Computed values

Crystal  Space group  System  Functional  Result  measured
ThIr3B2  P6/mmm  Ru substituting for Ir, 1 in 18  r2SCAN  a 5.470 Å; lattice parameter c 3.218 Å; mean distance between the dopant and its 4 nearest neighbours 2.258 Å; relative change in mean atomic volume -0.168 %  -
ordered PtSe₁.₇₅Te₀.₂₅  -  atomically thin sheet  PBEsol  a 3.767 Å; unit cell dimension b 6.515 Å; height difference Δz between the highest and lowest atoms 7.747 Å  -
zinc-blende SiGe  F-43m  -  PBEsol  a 5.537 Å; calculated density 3.941 g/cm3; nearest-neighbor distance averaged over all atoms 2.397 Å; mean Ge–neighbor distance (4 nearest neighbors) 2.397 Å  -
CTa  P6₃mc  -  PBEsol  a 3.399 Å; lattice parameter c 10.99 Å  -
VSi3C4  P3m1  B substituting for C (site 4 of 4), 1 in 16  PBE  a 3.121 Å; lattice parameter c 10.37 Å; mean distance between the dopant and its 4 nearest neighbours 1.937 Å; relative change in mean atomic volume 1.365 %  -
cubic O₃PbTi  -  -  PBE  a 3.969 Å; calculated density 8.051 g/cm3; nearest-neighbor distance averaged over all atoms 2.149 Å; mean Pb–neighbor distance (12 nearest neighbors) 2.806 Å  a = 3.961 Å (cubic perovskite); O3PbTi (macedonite, tetragonal perovskite, P4mm): density = 7.82 g/cm³
BaTe₂  I4/mcm  Cs substituting for Ba (Cs_Ba), 12.5% Cs  r2SCAN  a 7.213 Å; lattice parameter c 9.302 Å; mean distance between the dopant and its 8 nearest neighbours 3.772 Å; relative change in mean atomic volume 2.048 %  -
InGaAl2N4  Pm  -  PBE  a 5.266 Å; unit cell dimension b 3.246 Å; lattice parameter c 5.684 Å; angle β between the conventional lattice vectors a and c 90.18 deg  -
Ga3PSb2  P3m1  Hg substituting for Ga (site 6 of 6), 16.7% Hg  PBE  a 4.252 Å; lattice parameter c 21.19 Å; mean distance between the dopant and its 4 nearest neighbours 2.594 Å; relative change in mean atomic volume 2.960 %  -
InScTe₃  Cm  -  PBE+D3(BJ)  a 7.196 Å; unit cell dimension b 4.171 Å; lattice parameter c 10.23 Å; calculated density 6.047 g/cm3; nearest-neighbor distance averaged over all atoms 2.877 Å; mean In–neighbor distance (6 nearest neighbors) 3.012 Å  -
α-CTa₂  -  B substituting for C (B_C), 1 in 9  PBEsol  a 3.100 Å; lattice parameter c 4.936 Å; mean distance between the dopant and its 6 nearest neighbours 2.207 Å; relative change in mean atomic volume 0.533 %  -
alpha-Sr2CrO4  I4/mmm  -  PBEsol  a 3.751 Å; lattice parameter c 12.52 Å  a = 3.819, c = 12.505 Å (powder XRD)
CuLaOSe  P4/nmm  Pb substituting for La (Pb_La), 1 in 8  PBEsol  a 4.019 Å; lattice parameter c 8.743 Å; mean distance between the dopant and its 4 nearest neighbours 2.415 Å; relative change in mean atomic volume 1.298 %  -
C54 TiGe2  Fddd  -  PBEsol  a 5.002 Å; unit cell dimension b 8.525 Å; lattice parameter c 8.727 Å; calculated density 6.894 g/cm3; nearest-neighbor distance averaged over all atoms 2.607 Å; shortest nearest-neighbor distance 2.607 Å  a = 8.618, b = 5.037, c = 8.796 Å (powder XRD, on the paper's own axes), density = 6.69 g/cm³ (TiSi2 type, X-ray)
2H-S₂Ta  -  -  PBE+D3(BJ)  a 3.300 Å; lattice parameter c 11.73 Å  a = 3.315 Å (powder X-ray diffraction)
Al₂Ga₂InN₅  R3m  -  r2SCAN  a 3.210 Å; lattice parameter c 39.72 Å  -